PtNb (Amm2, No. 38), under uniaxial strain of -0.5% in the [001] direction / PET-MAD-S 1.6 (machine-learned potential) / average volume per atom 17 Å3/atom
In3AgAs2S2 (P-4m2, No. 115), under an applied pressure of 4.5 GPa / DFT (r2SCAN) / average volume per atom 25 Å3/atom
Ta2SrBaO6 (P4/mmm, No. 123) / DFT (LDA) / average volume per atom 13 Å3/atom
TiCaO3 (Imma, No. 74) / mBEEF / average volume per atom 11 Å3/atom [measured: TiCaO3 (Pnma): volume = 11.18 Å³/atom (diffraction)]
ZnGaInO4 (R3m, No. 160), under uniaxial strain of -2% in the [0001] direction / DFT (PBEsol) / average volume per atom 12 Å3/atom
Cd2MgS2Se (I-4m2, No. 119) / DFT (PBEsol) / average volume per atom 25 Å3/atom
YLiS2 (P-3m1, No. 164) / DFT (r2SCAN) / average volume per atom 21 Å3/atom
ZnLaSi (Pmmm, No. 47) / DFT (r2SCAN) / average volume per atom 22 Å3/atom
HfNb3N4 (I4/mmm) / r2SCAN+D3(BJ) / average volume per atom 11 Å3/atom
ZnPt3CaSr (R3m, No. 160) / DFT (PBEsol) / average volume per atom 19 Å3/atom
LaLi3As2 (P-3m1, No. 164) / DFT (r2SCAN) / average volume per atom 19 Å3/atom
ordered Cd0.4Zn0.6Se (Imm2, No. 44) / PET-OMAD-S (machine-learned potential) / average volume per atom 25 Å3/atom